DFT results

* trigonal Te, +1.5% shear strain between [1-100] and [11-20]: PBE+D3(BJ) (remark: without LO-TO splitting) highest phonon wavenumber at q = 0 (without LO–TO splitting) 128 cm-1 [experimental value: unstrained Te (P3221): highest zone-centre phonon = 141 cm⁻¹ (Raman at room temperature)]
* B2 RuSi, -2% uniaxial strain along [110]: GGA-PBE (remark: without LO-TO splitting) highest phonon wavenumber at q = 0 (without LO–TO splitting) 264 cm-1
* Pt4Au3 (space group R3m): PET-OMat-S (machine-learned potential) (remark: without LO-TO splitting) highest phonon wavenumber at q = 0 (without LO–TO splitting) 172 cm-1
* ScGa2N3 (space group P3m1), on the lattice of ScIn2N3: PET-OMAD-S (machine-learned potential) (remark: without LO-TO splitting) highest phonon wavenumber at q = 0 (without LO–TO splitting) 533 cm-1
* PtCu3Al (space group R3m): PET-OMat-S (machine-learned potential) (remark: without LO-TO splitting) highest phonon wavenumber at q = 0 (without LO–TO splitting) 323 cm-1
* Ag3Cl2Br (space group I4/mmm): PET-OMAD-S (machine-learned potential) (remark: without LO-TO splitting) highest phonon wavenumber at q = 0 (without LO–TO splitting) 180 cm-1
* Ga3PAsSb (space group Imm2): SevenNet-0 (machine-learned potential) (remark: without LO-TO splitting) highest phonon wavenumber at q = 0 (without LO–TO splitting) 311 cm-1
* 3R-WS2 (space group R3m), +0.8% uniaxial strain along [11-20]: PBE+D3(BJ) (remark: without LO-TO splitting) highest phonon wavenumber at q = 0 (without LO–TO splitting) 430 cm-1 [experimental value: unstrained WS2 (P63/mmc): highest zone-centre phonon = 438.3 cm⁻¹ (powder, 300 K, infrared reflectance)]
* B2 PdAl, at 20 GPa: r²SCAN (remark: without LO-TO splitting) highest phonon wavenumber at q = 0 (without LO–TO splitting) 298 cm-1
* SiGe (space group P-3m1), -1.5% uniaxial strain along [0001]: GFN1-xTB (tight binding) (remark: without LO-TO splitting) highest phonon wavenumber at q = 0 (without LO–TO splitting) 402 cm-1 [experimental value: Si0.5Ge0.5 (diamond-type random alloy, Fd-3m): highest zone-centre phonon = 490 cm⁻¹ (film, 300 K, Raman scattering)]
* Ru2FeNi (space group C2/m): MACE-MPA-0 (machine-learned potential) (remark: without LO-TO splitting) highest phonon wavenumber at q = 0 (without LO–TO splitting) 202 cm-1
* rock-salt HfC, -2% uniaxial strain along [001]: MACE-MPA-0 (machine-learned potential) (remark: without LO-TO splitting) highest phonon wavenumber at q = 0 (without LO–TO splitting) 445 cm-1
* GaAlNAs (space group P3m1), -1% biaxial strain in the (0001) plane: GGA-PBEsol (remark: without LO-TO splitting) highest phonon wavenumber at q = 0 (without LO–TO splitting) 656 cm-1
* γ-InSe (space group R3m): PBE+D3(BJ) (remark: without LO-TO splitting) highest phonon wavenumber at q = 0 (without LO–TO splitting) 222 cm-1 [experimental value: highest zone-centre phonon = 227 cm⁻¹ (gamma (layered), Raman)]
* CdHgSSe (space group R3m), +2.4% uniaxial strain along [0001]: Stillinger-Weber (force field) (remark: without LO-TO splitting) highest phonon wavenumber at q = 0 (without LO–TO splitting) 340 cm-1
* Sr2MgWSe6 (space group I4/m): PET-OMAD-S (machine-learned potential) (remark: without LO-TO splitting) highest phonon wavenumber at q = 0 (without LO–TO splitting) 292 cm-1
* WMo2 (space group P-3m1): EAM (force field) (remark: without LO-TO splitting) highest phonon wavenumber at q = 0 (without LO–TO splitting) 254 cm-1
* K2TiWO6 (space group R3m): PET-OMAD-S (machine-learned potential) (remark: without LO-TO splitting) highest phonon wavenumber at q = 0 (without LO–TO splitting) 891 cm-1
* ordered Ga0.5Al0.5P (space group P-4m2), +1.5% biaxial strain in the (001) plane, other dimensions held: GGA-PBE (remark: without LO-TO splitting) highest phonon wavenumber at q = 0 (without LO–TO splitting) 426 cm-1
* scheelite-type KTcO4: MACE-MPA-0 (machine-learned potential) (remark: without LO-TO splitting) highest phonon wavenumber at q = 0 (without LO–TO splitting) 911 cm-1
* Lu (space group P63/mmc): r²SCAN (remark: without LO-TO splitting) highest phonon wavenumber at q = 0 (without LO–TO splitting) 128 cm-1
* Ge9Si (space group I-4m2), +1.5% shear strain between [100] and [001]: GGA-PBEsol (remark: without LO-TO splitting) highest phonon wavenumber at q = 0 (without LO–TO splitting) 388 cm-1
* Cu2MgWO6 (space group R3): PET-OMat-S (machine-learned potential) (remark: without LO-TO splitting) highest phonon wavenumber at q = 0 (without LO–TO splitting) 739 cm-1
* BaCdMoWO8 (space group I-4): PET-OMAD-S (machine-learned potential) (remark: without LO-TO splitting) highest phonon wavenumber at q = 0 (without LO–TO splitting) 879 cm-1